Calculated properties

Calculations on Al3P2As (P3m1) with PET-OMAD-S (machine-learned potential) (remark: without LO-TO splitting) yield a highest Γ-point phonon frequency of 429 cm⁻¹.
Calculations on tetragonal PbTiO$_3$ (P4mm) ((001) in-plane biaxial strain of +0.75%) with DFT (PBEsol) (remark: without LO-TO splitting) yield a highest Γ-point phonon frequency of 626 cm⁻¹. Measurements on unstrained PbTiO3 (tetragonal perovskite, P4mm) find a highest zone-centre phonon of 626.8 cm⁻¹ (ceramic, 300 K, unpolarised Raman).
With DFT (PBEsol), we obtain for hexagonal ZnS (remark: without LO-TO splitting) a highest Γ-point phonon frequency of 337 cm⁻¹. Measurements on ZnS (F-43m) find a highest zone-centre phonon of 276.9 cm⁻¹ (inelastic neutron scattering at room temperature).
Calculations on rhombohedral Al$_4$PN$_3$ (R3m) with PET-OMat-S (machine-learned potential) (remark: without LO-TO splitting) yield a highest Γ-point phonon frequency of 729 cm⁻¹.
With DFT (PBEsol), we obtain for rhombohedral In$_2$PN (R3m) (remark: without LO-TO splitting) a highest Γ-point phonon frequency of 485 cm⁻¹.
With DFT (PBEsol), we obtain for rhombohedral GaBr$_3$ (R-3c) (remark: without LO-TO splitting) a highest Γ-point phonon frequency of 201 cm⁻¹.
With r2SCAN meta-GGA, we obtain for SrAl2Ga2 (P-3m1) (remark: without LO-TO splitting) a highest Γ-point phonon frequency of 253 cm⁻¹.
With DFT (PBEsol), we obtain for hexagonal close-packed Lu (remark: without LO-TO splitting) a highest Γ-point phonon frequency of 127 cm⁻¹.
Calculations on cubic MgAgP (F-43m) with DFT-LDA (remark: without LO-TO splitting) yield a highest Γ-point phonon frequency of 233 cm⁻¹.
With PET-OMAD-S (machine-learned potential), we obtain for D019 Ti$_3$Al (remark: without LO-TO splitting) a highest Γ-point phonon frequency of 312 cm⁻¹.
With GFN1-xTB (tight binding), we obtain for 2H-SiC (P6$_3$mc) ((10-10) in-plane biaxial strain of -1.5%) (remark: without LO-TO splitting) a highest Γ-point phonon frequency of 748 cm⁻¹. In experiments on unstrained SiC (3-layer polytype, F-43m), the highest zone-centre phonon is 795 cm⁻¹ (Raman).
Calculations on hexagonal HfWN$_2$ (P-6m2) with r2SCAN meta-GGA (remark: without LO-TO splitting) yield a highest Γ-point phonon frequency of 611 cm⁻¹.
Calculations on cubic K2SiF6 (Fm-3m) (at 6 GPa) with DFT (PBEsol) (remark: without LO-TO splitting) yield a highest Γ-point phonon frequency of 745 cm⁻¹. As measured, K2SiF6 (cubic, Fm-3m) at ambient pressure has a highest zone-centre phonon of 722 cm⁻¹ (powder, infrared and INS).
With PET-OMAD-S (machine-learned potential), we obtain for delafossite InCuO2 (R-3m) (remark: without LO-TO splitting) a highest Γ-point phonon frequency of 651 cm⁻¹. Experiment gives InCuO2 (R-3m) a highest zone-centre phonon of 678 cm⁻¹ (3-layer polytype, powder, Raman).
With PET-MAD-S 1.6 (machine-learned potential), we obtain for trigonal TiSiC$_2$ (P3m1) (remark: without LO-TO splitting) a highest Γ-point phonon frequency of 790 cm⁻¹.
With DFT (PBEsol), we obtain for tetragonal KLiTe (P4/nmm) (remark: without LO-TO splitting) a highest Γ-point phonon frequency of 336 cm⁻¹.
Calculations on orthorhombic ordered W$_{0.5}$Mo$_{0.5}$N (Pmm2) with PET-OMat-S (machine-learned potential) (remark: without LO-TO splitting) yield a highest Γ-point phonon frequency of 587 cm⁻¹.
With DFT (PBEsol), we obtain for cubic Rb$_2$S ((110) in-plane biaxial strain of +1.2%) (remark: without LO-TO splitting) a highest Γ-point phonon frequency of 147 cm⁻¹.
With PET-OMAD-S (machine-learned potential), we obtain for trigonal Pb$_2$SnS$_2$Se (P-3m1) (remark: without LO-TO splitting) a highest Γ-point phonon frequency of 201 cm⁻¹.
With DFT (PBEsol), we obtain for tetragonal ordered Ga$_{0.75}$Al$_{0.25}$Sb (P-4m2) (remark: without LO-TO splitting) a highest Γ-point phonon frequency of 329 cm⁻¹.
With r2SCAN meta-GGA, we obtain for cubic YSn$_3$ (remark: without LO-TO splitting) a highest Γ-point phonon frequency of 147 cm⁻¹.
With DFT (PBE), we obtain for α-Zr (remark: without LO-TO splitting) a highest Γ-point phonon frequency of 149 cm⁻¹.
Calculations on hexagonal MoP with r2SCAN meta-GGA (remark: without LO-TO splitting) yield a highest Γ-point phonon frequency of 409 cm⁻¹. As measured, it has a highest zone-centre phonon of 409 cm⁻¹ (single crystal, Raman at room temperature).
With PET-OMAD-S (machine-learned potential), we obtain for 2H delafossite AgCoO$_2$ (remark: without LO-TO splitting) a highest Γ-point phonon frequency of 647 cm⁻¹.